With GFN1-xTB (tight binding), we obtain for AlB5N6 (P-62m) (at 1 GPa) an electron effective mass of 1.16 m_0. With DFT-r2SCAN, we obtain for ordered Zn0.5Cd0.5S0.5Se0.5 (Pm) (ε_[010] = -1%, uniaxial) an orientationally averaged effective hole mass (harmonic average) of 0.320 m_0, an E(ε) − E(0) of 0.557 meV atom⁻¹ and an axial stress under uniaxial loading (tensile positive) of -0.673 GPa. With DFT-PBEsol, we obtain for anatase titania ((001) biaxial strain, ε∥ = +2%, ε⊥ = 0) (remark: without LO-TO splitting) an ω_max(Γ) of 567 cm^-1. Experiment gives unstrained TiO2 (anatase, I41/amd) a highest zone-centre phonon of 639 cm⁻¹ (powder, Raman). Calculations on ordered ScGa0.5Al0.5O3 (R3) with SevenNet-0+D3(BJ) (machine-learned potential) (remark: without LO-TO splitting) yield an ω_max(Γ) of 674 cm^-1.